According to vdW-DF2, Ga substituting for Sn in BaCu2SnSe4 (Ama2) (1 in 4) has a calculated width of the largest electronic gap close to E_F of 0.576 eV and a calculated occupied-unoccupied gap of 0.000 eV. When undoped BaCu2SnSe4 (Ama2) is measured, the band gap is 1.72 eV (powder).
At the r2SCAN level, W_Mo in tetragonal BaMoO₄ (barium molybdate(VI)) (No. 141) (substituted fraction x = 1/8) shows a calculated width of the largest electronic gap close to E_F of 4.405 eV and a calculated occupied-unoccupied gap of 4.405 eV. Experiment gives undoped BaMoO4 (scheelite, I41/a) an optical gap of 4.5 eV (powder, ball-milled 5 h at 500 rpm, crystallite size 24 nm, UV-Vis absorption).
According to r2SCAN+D3(BJ)-ATM, monoclinic Sn₂GeS₂Se₄ (No. 12) has a calculated width of the largest electronic gap close to E_F of 0.628 eV and a calculated occupied-unoccupied gap of 0.628 eV.
According to optB88-vdW, monoclinic AuLi₅O₄ (No. 12) has a calculated width of the largest electronic gap close to E_F of 2.082 eV and a calculated occupied-unoccupied gap of 2.082 eV.
At the HSE06 level, a neutral Zn interstitial in Be3ZnS2Se2 (Cmm2) (32-atom cell) shows a calculated width of the largest electronic gap close to E_F of 1.944 eV and a calculated occupied-unoccupied gap of 1.944 eV.
At the HSE06 level, Vac_P× (site 1 of 2) in monoclinic ordered AlP₀.₆As₀.₄ (No. 5) (simulation box of 30 atoms) shows a calculated width of the largest electronic gap close to E_F of 0.990 eV, a calculated occupied-unoccupied gap of 0.571 eV, a total magnetization of the cell of 1 Bohr magnetons and a largest local magnetic moment (spin contribution) of 0.075 Bohr magnetons.
According to GW (G0W0 from r2SCAN), a neutral Ga-on-Al antisite in Mg3GaAlN4 (Cc) (36-atom cell) has a calculated width of the largest electronic gap close to E_F of 3.471 eV and a calculated occupied-unoccupied gap of 3.471 eV.
At the HSE06 level, C_N in tetragonal B₂NP (No. 115) (substituted fraction x = 1/16) shows a calculated width of the largest electronic gap close to E_F of 1.838 eV and a calculated occupied-unoccupied gap of 0.000 eV.
At the HSE06 level, Vac_Sc× in tetragonal GaAg₂ScS₄ (No. 82) (simulation box of 32 atoms) shows a calculated width of the largest electronic gap close to E_F of 2.496 eV and a calculated occupied-unoccupied gap of 0.000 eV.
According to HSE06, F_Si (site 1 of 3) in orthorhombic barium silicide (F doping level: 6.25%) (remark: doubtful: the cells may differ in a second way, such as a distortion that only some of them made, so their differences needn't come from the stated change) has a calculated width of the largest electronic gap close to E_F of 0.506 eV and a calculated occupied-unoccupied gap of 0.000 eV. In the lab, undoped BaSi2 (Pnma) shows a band gap of 1.3 eV.
According to HSE06, Sn substituting for As in In2Al2P3As (Fmm2) (1 in 4) has a calculated width of the largest electronic gap close to E_F of 0.580 eV, a total magnetization of the cell of 1 Bohr magnetons and a largest local magnetic moment (spin contribution) of 0.160 Bohr magnetons.
According to PBEsol, Pd_Hf in cubic trihafnium tetranitride (Pd doping level: 4.17%) (remark: doubtful: the moment doesn't fit the electron count, so bands are partly filled on this k-mesh) has a calculated width of the largest electronic gap close to E_F of 0.449 eV and a calculated occupied-unoccupied gap of 0.000 eV. Experiment gives undoped Hf3N4 (I-43d) a band gap of 2.05 eV (soft X-ray absorption and emission spectroscopy).